crystal  symmetry  case  functional  remark  result  experimental value
K2NiF4-type Ca₂SiO₄  I4/mmm, No. 139  ε_[110] = +1.6%, uniaxial  DFT (r2SCAN)  -  static dielectric constant 15.8  -
SrCaNI  P3̄m1, No. 164  -  DFT (r2SCAN)  -  ΔE_f -1.39 eV atom⁻¹  -
Ba₂GaSi  Amm2, No. 38  -  PBEsol+D3(BJ)  doubtful: it includes the strain energy of another functional's geometry  ΔE_f -0.44 eV atom⁻¹  -
sudovikovite (PtSe₂)  -  -  r2SCAN+D3(BJ)  -  a 3.728 angstrom; length of lattice vector c 5.241 angstrom; D_calc 9.290 g/cc; average nearest-neighbor distance 2.513 angstrom; Se–neighbour distance averaged over the 3 closest atoms 2.513 angstrom  a = 3.73, c = 5.07 Å (CdI2 type, X-ray diffraction), density 9.53 g/cm³
AgBS₂  I4̄2d, No. 122  (001) biaxial strain, ε = -1%  DFT-LDA  -  calculated min. direct gap 2.059 eV  -
In₂Al₃N₅  R3̄m, No. 166  -  DFT-LDA  -  calculated bandgap energy 2.15 eV  -
YCuSnSe₂S  Cc, No. 9  -  DFT (r2SCAN)  -  volume per atom 23.9 Å^3/atom  -
BaCaZn  P4/mmm, No. 123  -  DFT (PBEsol)  -  bulk elastic modulus 20 GPa  -
Hf₂SnPtSe₈  P2/m, No. 10  -  HSE06+D3(BJ)  -  volume per atom 23.3 Å^3/atom  -
AlVW  P3m1, No. 156  -  MACE-MPA-0 (machine-learned potential)  -  volume per atom 14.7 Å^3/atom  -
Zn₇S₂Se₂Te₃  R3m, No. 160  -  DFT (PBEsol)  without LO-TO splitting  highest-frequency Γ mode without LO–TO splitting 317 cm-1  -
TiNbCN  P3̄m1, No. 164  -  revTPSS  -  N(E) within ~0.2 eV of E_F 0.365 states/eV per atom  -
CoGe₂  Fm3̄m, No. 225  -  SevenNet-0 (machine-learned potential)  -  ω_max(Γ) of the simulation cell 218.0 cm-1  -
RuIrNiAl₃  P3m1, No. 156  -  DFT (PBEsol)  -  ρ(300 K) 8.9 μΩ cm  -
Ag3PS4  Pmn21  +0.5% biaxial strain in the (100) plane  r2SCAN+D4  -  volume per atom 21.1 Å^3/atom  unstrained Ag3PS4 (Pmn21): volume 21.32 Å³/atom (diffraction)
TaCrC  P3m1  -  DFT (r2SCAN)  -  a 3.000 angstrom; length of lattice vector c 4.535 angstrom; D_calc 11.51 g/cc; average nearest-neighbor distance 2.044 angstrom; smallest first-neighbour distance of chromium 1.984 angstrom; maximum first-shell Cr–neighbour separation r_max 1.984 angstrom  -
RhGeO₄  Cmmm, No. 65  ε_[010] = -1%, uniaxial  DFT (r2SCAN)  without LO-TO splitting  highest-frequency Γ mode without LO–TO splitting 840 cm-1  -
TaNbBi₂O₁₀  Amm2, No. 38  -  DFT (PBEsol)  doubtful  direction-averaged hole mass m_h (harmonic mean) 2.865 m₀  -
BeZnGe₂As₄  I4̄, No. 82  -  PET-OMat-S (machine-learned potential)  -  bulk elastic modulus 63 GPa  -
Cs₂KBr₃  P3̄m1, No. 164  -  DFT-LDA  -  direction-averaged hole mass m_h (harmonic mean) 1.229 m₀  -
Li₂PtO₂  Immm, No. 71  -  B3PW91  -  calculated bandgap energy 3.74 eV  -
GaAs  -  ε = +4.5% along [001], all other strain components zero  DFT (PBEsol)  -  total energy per atom referenced to zero strain 14.99 meV per atom; stress along the uniaxial loading direction (positive for tension) 4.581 GPa  -
Ta₅Pt₂  I4/mmm, No. 139  -  DFT (PBEsol)  -  bulk elastic modulus 230 GPa  -
Ti2GaN  R3m  -  DFT (PBEsol)  -  bulk elastic modulus 170 GPa  Ti2GaN (P63/mmc): bulk modulus 189 GPa (anvil cell compression)
CaPd₂PAs  I4mm, No. 107  -  MACE-MPA-0 (machine-learned potential)  -  Hill-averaged shear modulus G_H 24.73 GPa; Hill-averaged Young's modulus 68.09 GPa; C11 134.6 GPa; C12 46.12 GPa; C13 85.05 GPa; C33 142.2 GPa  -
BaAuSn  P6₃/mmc, No. 194  -  DFT (PBEsol)  without LO-TO splitting  highest-frequency Γ mode without LO–TO splitting 155 cm-1  -
CuAg2C3N3Se2S  Cm  -  BLYP+U+D3(BJ)  -  ⟨ε_∞⟩ 3.875; n_∞ (orientational average) 1.969  -
Mn2Fe2Ni  I4mm  +1% uniaxial strain along [001]  MEAM (force field)  -  volume per atom 11.9 Å^3/atom  -
PdIn₂  I4/mcm, No. 140  (100) biaxial strain, ε = -0.8%  MS0  -  N(E) within ~0.2 eV of E_F 0.360 states/eV per atom  -
Hf₂Nb₃N₄  P3̄m1, No. 164  -  PBEsol+DMFT  -  largest screened d-shell local moment in the paramagnetic phase 0.108 μ_B; max. instantaneous d moment 1.688 μ_B; m*/m_band 1.102  -
Ta₂Cu  I4/mmm, No. 139  -  DFT (r2SCAN)  -  calculated bandgap energy 0.00 eV  -
In₂S₃  C2/m, No. 12  (001) biaxial strain, ε = +1%  DFT-LDA  -  total energy per atom referenced to zero strain 1.560 meV per atom; average in-plane stress (tensile positive) 1.106 GPa  -